Calculated properties

* sphalerite ZnSe: GGA-PBEsol bulk modulus 66 GPa; vs experimental value: bulk modulus = 64 GPa
* tetragonal LaB2C2 (space group P4/mbm): PET-OMAD-S (machine-learned potential) bulk modulus 162 GPa
* cubic LiPtAl2 (space group Fm-3m): GGA-PBEsol bulk modulus 134 GPa
* TiCu2Ga (space group Fm-3m): GGA-PBEsol bulk modulus 151 GPa
* layered LiCoO2 (space group R-3m): PET-OMAD-S (machine-learned potential) bulk modulus 156 GPa; vs experimental value: bulk modulus = 149 GPa (powder, high-pressure X-ray diffraction)
* cubic ordered ScAs0.75P0.25 (space group Pm-3m): GGA-PBEsol bulk modulus 96 GPa
* Li2HI (space group P4/mmm): GGA-PBEsol bulk modulus 23 GPa
* cubic TiCuIrAl (space group F-43m): PET-OMAD-S (machine-learned potential) bulk modulus 179 GPa
* tetragonal ordered In0.25Ga0.25Al0.5N (space group P-42m): GGA-PBEsol bulk modulus 179 GPa
* CdHgTe2 (space group R3m): GGA-PBEsol bulk modulus 42 GPa
* AlB2-type VB2 (space group P6/mmm): PET-MAD-S 1.6 (machine-learned potential) bulk modulus 242 GPa; vs experimental value: bulk modulus = 262 GPa (high-pressure X-ray diffraction)
* rhombohedral ordered In0.5Sc0.5N (space group R3m): GGA-PBEsol bulk modulus 142 GPa
* cubic BaB6 (space group Pm-3m): PET-OMAD-S (machine-learned potential) bulk modulus 148 GPa
* pyrite FeS2 (space group Pa-3): GGA-PBEsol bulk modulus 183 GPa; vs experimental value: bulk modulus = 147.5 GPa (pyrite)
* monoclinic In2S3 (space group Cc): GGA-PBEsol bulk modulus 23 GPa; vs experimental value: In2S3 (I41/amd): bulk modulus = 63 GPa (powder, high-pressure X-ray diffraction)
* Nb (space group Im-3m): GGA-PBEsol bulk modulus 184 GPa; vs experimental value: bulk modulus = 171.8 GPa (bcc, 298 K, derived from single-crystal elastic constants)